Calculated properties

Task: estimate the r2SCAN meta-GGA result for a two-dimensional crystal of CdMoO6Te [No. 113] (2 layers).
Answer: E_vac − E_CBM 4.99 eV

Task: estimate the DFT (PBE) result for the (001) surface plane of rocksalt NTi [No. 225] (4.2 Å film).
Answer: DOS near E_F (about ±0.2 eV) 0.570 states/eV per atom

Q: What does MACE-MPA-0 (machine-learned potential) give for the (010) surface plane of Mg2N6Si3Zn [No. 8] (13.8 Å film)?
A: The surface energy σ is 1.04 J m-2.

Task: estimate the DFT (PBE) result for the (010) surface plane of AsIn3Sb2 [No. 44] (6.9 Å film).
Answer: mean nearest-neighbor separation 2.761 Å, vertical distance between the film's topmost and bottommost nuclei 5.148 Å and shortest interatomic contact 2.696 Å

Task: estimate the DFT (PBE) result for CLiNO [No. 8].
Answer: ε_s 11.1

Task: estimate the PBE+D3(BJ) result for a two-dimensional crystal of GaIn2Se3 [No. 8] (1 layer).
Answer: formation energy from the elements -0.43 eV atom⁻¹

Q: What does DFT (PBEsol) give for the (110) surface plane of InN3ScY [No. 107] (9.4 Å film)?
A: The calculated band-gap energy is 0.86 eV.

Experiment gives Bi2Se3 (tetradymite-type, 2 quintuple layers, R-3m) an optical gap of 0.8 eV (few layers, film, 2 layers, optical absorption).
Q: What does rSCAN give for a two-dimensional crystal of rhombohedral Bi2Se3 [No. 166] (2 layers)?
A: The calculated band-gap energy is 0.73 eV.

Task: estimate the DFT-LDA result for the (11-20) surface plane of C2SiTa [No. 160] (4.8 Å film) (remark: doubtful: it includes the strain energy of another functional's geometry).
Answer: surface energy σ 2.35 J m-2

Q: What does PBE+rVV10L give for the (001) surface plane of C54 Si2Ti [No. 70] (8.6 Å film)?
A: The DOS near E_F (about ±0.2 eV) is 0.773 states/eV per atom.

Q: What does GFN1-xTB (tight binding) give for Cl incorporated on the S sublattice (ClS) in a sheet of S2W (under -2% of biaxial strain in its plane, 1 in 24)?
A: The calculated max. energy gap near E_F is 1.838 eV and the calculated electronic gap between occupied and empty levels is 0.000 eV.

Task: estimate the MACE-MPA-0 (machine-learned potential) result for MgZnSiGeO6 [R3].
Answer: shear modulus (VRH average) 83.82 GPa, Hill Young's modulus E_H 216.4 GPa, C11 365.4 GPa, C12 139.9 GPa, C13 74.56 GPa and C33 274.5 GPa

Q: What does DFT-LDA give for S incorporated on the P sublattice (SP) (next to 2 B) in B2GaP3 [No. 119] (1 in 15) (remark: doubtful: it includes the strain energy of another functional's geometry)?
A: The substitutional energy is 0.54 eV.

Q: What does PET-OMat-S (machine-learned potential) give for AsLi2PSe4 [No. 8]?
A: The cell volume per atom is 21.8 Å³ per atom.

Task: estimate the vdW-DF-cx result for a two-dimensional crystal of Bi2MnTe4 [No. 166] (1 layer).
Answer: cleaving energy 0.35 J m-2

Q: What does DFT (PBE) give for ScAl2N3 [Cc]?
A: The cell volume per atom is 11.7 Å³ per atom.